Calculated properties

hafnium tantalum nitride Hf$_2$Ta$_3$N$_5$ [R$\bar{3}$m] | PET-OMat-S (machine-learned potential) | elastic constant C44 165.5 GPa | Poisson's ratio (Hill average) 0.364 | longitudinal speed of sound in a polycrystal 5.258 km/s | transverse speed of sound in a polycrystal 2.428 km/s | elastic Debye temperature 364.9 K
tin [I4/mmm] | PBEsol (remark: doubtful) | elastic constant C44 18.59 GPa | Poisson's ratio (Hill average) 0.301 | Vickers hardness (empirical estimate) 2.656 GPa | longitudinal speed of sound in a polycrystal 3.402 km/s | transverse speed of sound in a polycrystal 1.816 km/s | elastic Debye temperature 181.3 K; vs measured: Sn (I41/amd): transverse speed of sound = 1670 m/s (298 K, rolled); Sn (bct, I41/amd): Vickers hardness = 5 kgf/mm² (annealed); Sn (beta (white tin), I41/amd): Poisson's ratio = 0.33; Sn (phase not stated): longitudinal speed of sound = 3.32 km/s (bulk (plate) velocity), Debye temperature = 195 K (calorimetric, low-temperature limit)
ZrSSe [P3m1] | MACE-MPA-0+D3(BJ) (machine-learned potential) | elastic constant C44 7.92 GPa
MnFe2CoNi8 [P4/mmm] | MEAM (force field) | elastic constant C44 102.8 GPa
wurtzite indium arsenide | PET-MAD-S 1.6 (machine-learned potential) | elastic constant C44 22.56 GPa | Poisson's ratio (Hill average) 0.294 | Vickers hardness (empirical estimate) 4.053 GPa | longitudinal speed of sound in a polycrystal 4.076 km/s | transverse speed of sound in a polycrystal 2.200 km/s | elastic Debye temperature 239.6 K; vs measured: InAs (F-43m): Poisson's ratio = 0.282 (isotropic average of measured elastic constants), longitudinal speed of sound = 4.35 km/s, transverse speed of sound = 2.35 km/s; InAs (sphalerite, F-43m): microindentation hardness = 330 kgf/mm², Debye temperature = 249 K (0 K)
Mg4Sn3SiP8 [P3m1] | PET-OMat-S (machine-learned potential) | elastic constant C44 20.55 GPa
tantalum niobium vanadium silicide Ta$_2$NbVSi$_2$ [P3m1] | PET-OMat-S (machine-learned potential) | elastic constant C44 66.34 GPa | Poisson's ratio (Hill average) 0.394 | longitudinal speed of sound in a polycrystal 4.747 km/s | transverse speed of sound in a polycrystal 1.988 km/s | elastic Debye temperature 261.0 K
zirconium disulfide [I$\bar{4}$2d] | MACE-MPA-0 (machine-learned potential) | elastic constant C44 8.67 GPa | Poisson's ratio (Hill average) 0.251 | longitudinal speed of sound in a polycrystal 2.929 km/s | transverse speed of sound in a polycrystal 1.690 km/s | elastic Debye temperature 178.3 K
cobalt iridium silicide CoIr$_2$Si$_6$ [I4/mmm] | PET-OMat-S (machine-learned potential) | elastic constant C44 41.90 GPa
lanthanum indium nickel oxide LaInNi$_2$O$_6$ [R3] | PET-OMat-S (machine-learned potential) | elastic constant C44 52.55 GPa | Poisson's ratio (Hill average) 0.309 | longitudinal speed of sound in a polycrystal 5.300 km/s | transverse speed of sound in a polycrystal 2.788 km/s | elastic Debye temperature 411.1 K
Al$_5$P$_2$As$_2$Sb [I$\bar{4}$m2] | PET-OMAD-S+D3(BJ) (machine-learned potential) | elastic constant C44 47.42 GPa | Poisson's ratio (Hill average) 0.295 | Vickers hardness (empirical estimate) 5.294 GPa | longitudinal speed of sound in a polycrystal 5.889 km/s | transverse speed of sound in a polycrystal 3.173 km/s | elastic Debye temperature 374.4 K
CsCl-type LiHg | PBE+D3 | elastic constant C44 28.14 GPa | Poisson's ratio (Hill average) 0.264 | longitudinal speed of sound in a polycrystal 2.445 km/s | transverse speed of sound in a polycrystal 1.384 km/s | elastic Debye temperature 176.9 K
Fe [Fm-3m] | LDA (remark: doubtful) | elastic constant C44 284.9 GPa | Poisson's ratio (Hill average) 0.253 | longitudinal speed of sound in a polycrystal 8.061 km/s | transverse speed of sound in a polycrystal 4.634 km/s | elastic Debye temperature 719.5 K; vs measured: Fe (Im-3m): Poisson's ratio = 0.288 (300 K), longitudinal speed of sound = 5.85 km/s (plate (bulk) velocity); Fe (α (bcc), Im-3m): Debye temperature = 470 K (ferromagnetic); Fe (α, Im-3m): transverse speed of sound = 3.24 km/s (298 K)
Cu$_3$SbS$_3$ [R3c] | PET-OMat-S+D3(BJ) (machine-learned potential) | elastic constant C44 29.21 GPa | Poisson's ratio (Hill average) 0.335 | longitudinal speed of sound in a polycrystal 3.612 km/s | transverse speed of sound in a polycrystal 1.799 km/s | elastic Debye temperature 232.7 K
geikielite (magnesium titanate) | rigid-ion Morse (force field) | elastic constant C44 56.61 GPa | Poisson's ratio (Hill average) 0.293 | longitudinal speed of sound in a polycrystal 8.454 km/s | transverse speed of sound in a polycrystal 4.571 km/s | elastic Debye temperature 692.1 K; vs measured: longitudinal speed of sound = 8.38 km/s (ilmenite structure, polycrystal), transverse speed of sound = 4.49 km/s (ilmenite structure, polycrystal), Debye temperature = 687 K (from elastic constants, from the density and sound velocities measured by Liebermann)
intermetallic Ti$_2$Ru$_4$AgAl$_3$ [P4mm] | PET-OMat-S (machine-learned potential) | elastic constant C44 79.41 GPa
tungsten vanadium oxide WVO$_4$ [I$\bar{4}$m2] | PET-OMat-S (machine-learned potential) | elastic constant C44 39.55 GPa | Poisson's ratio (Hill average) 0.356 | longitudinal speed of sound in a polycrystal 6.028 km/s | transverse speed of sound in a polycrystal 2.848 km/s | elastic Debye temperature 408.5 K
R8 silicon | GFN1-xTB (tight binding) | elastic constant C44 45.81 GPa | Poisson's ratio (Hill average) 0.248 | Vickers hardness (empirical estimate) 6.592 GPa | longitudinal speed of sound in a polycrystal 7.456 km/s | transverse speed of sound in a polycrystal 4.314 km/s | elastic Debye temperature 526.3 K; vs measured: Si (Fd-3m): Poisson's ratio = 0.23 (substrate, approximate), microindentation hardness = 1150 kgf/mm², longitudinal speed of sound = 9101 m/s, or 9.101 km/s; Si (diamond, Fd-3m): transverse speed of sound = 5845 m/s (298 K), Debye temperature = 640 K (300 K)
Sr2ScTaO6 [P4/mmm] | SevenNet-0 (machine-learned potential) | elastic constant C44 62.81 GPa | Poisson's ratio (Hill average) 0.267 | longitudinal speed of sound in a polycrystal 6.550 km/s | transverse speed of sound in a polycrystal 3.692 km/s | elastic Debye temperature 511.5 K
wurtzite aluminum phosphide | GFN1-xTB (tight binding) | elastic constant C44 30.37 GPa
CdZnNCl [P3m1] | PET-OMat-S+D3(BJ) (machine-learned potential) | elastic constant C44 3.29 GPa | Poisson's ratio (Hill average) 0.421
delafossite silver aluminate [R$\bar{3}$m] | PET-OMat-S (machine-learned potential) | elastic constant C44 26.27 GPa | Poisson's ratio (Hill average) 0.306
GaAlAsSb [R3m] | MACE-MPA-0 (machine-learned potential) | elastic constant C44 24.04 GPa | Poisson's ratio (Hill average) 0.288 | Vickers hardness (empirical estimate) 4.222 GPa | longitudinal speed of sound in a polycrystal 4.507 km/s | transverse speed of sound in a polycrystal 2.461 km/s | elastic Debye temperature 274.5 K
indium scandium nitride In$_5$ScN$_6$ [P31m] | PET-OMat-S (machine-learned potential) | elastic constant C44 51.80 GPa | Poisson's ratio (Hill average) 0.306 | longitudinal speed of sound in a polycrystal 5.611 km/s | transverse speed of sound in a polycrystal 2.965 km/s | elastic Debye temperature 392.8 K
Ga2PAs [R3m] | SevenNet-0 (machine-learned potential) | elastic constant C44 26.11 GPa | Poisson's ratio (Hill average) 0.310 | Vickers hardness (empirical estimate) 4.299 GPa | longitudinal speed of sound in a polycrystal 4.753 km/s | transverse speed of sound in a polycrystal 2.492 km/s | elastic Debye temperature 295.2 K
HfZr2SiO8 [I-42m] | PET-OMat-S (machine-learned potential) | elastic constant C44 18.76 GPa | Poisson's ratio (Hill average) 0.394
Ta5VN6 [P-62m] | SevenNet-l3i5 (machine-learned potential) | elastic constant C44 153.5 GPa | Poisson's ratio (Hill average) 0.334 | longitudinal speed of sound in a polycrystal 6.110 km/s | transverse speed of sound in a polycrystal 3.051 km/s | elastic Debye temperature 453.8 K
copper | PBEsol | elastic constant C44 91.62 GPa | Poisson's ratio (Hill average) 0.340 | longitudinal speed of sound in a polycrystal 5.109 km/s | transverse speed of sound in a polycrystal 2.513 km/s | elastic Debye temperature 373.5 K; vs measured: C44 = 75.4 GPa (at room temperature, by averaging published measurements, on single crystals), Poisson's ratio = 0.33 (fcc, polycrystal), longitudinal speed of sound = 4700 m/s (mean value), transverse speed of sound = 2325 m/s (293 K), Debye temperature = 343 K (calorimetric, low temperature)
gallium phosphide [P6$_3$mc], on the lattice of InP | GFN1-xTB (tight binding) | elastic constant C44 25.95 GPa | Poisson's ratio (Hill average) 0.132 | longitudinal speed of sound in a polycrystal 4.641 km/s | transverse speed of sound in a polycrystal 3.022 km/s | elastic Debye temperature 330.1 K; vs measured: unstrained GaP (F-43m): Poisson's ratio = 0.31 (single crystal), longitudinal speed of sound = 6.32 km/s (298 K), transverse speed of sound = 3.75 km/s; unstrained GaP (cubic, F-43m): Debye temperature = 445 K (300 K)
TiZrC2 [P4/nmm] | SevenNet-l3i5 (machine-learned potential) | elastic constant C44 134.7 GPa | Poisson's ratio (Hill average) 0.205 | longitudinal speed of sound in a polycrystal 8.626 km/s | transverse speed of sound in a polycrystal 5.257 km/s | elastic Debye temperature 760.8 K
SrHfS3 [Pm-3m] | PBEsol | elastic constant C44 28.24 GPa | Poisson's ratio (Hill average) 0.290 | longitudinal speed of sound in a polycrystal 5.197 km/s | transverse speed of sound in a polycrystal 2.828 km/s | elastic Debye temperature 326.1 K
tantalum niobium phosphide TaNb$_4$P$_5$ [P$\bar{6}$m2] | PET-OMat-S (machine-learned potential) | elastic constant C44 178.4 GPa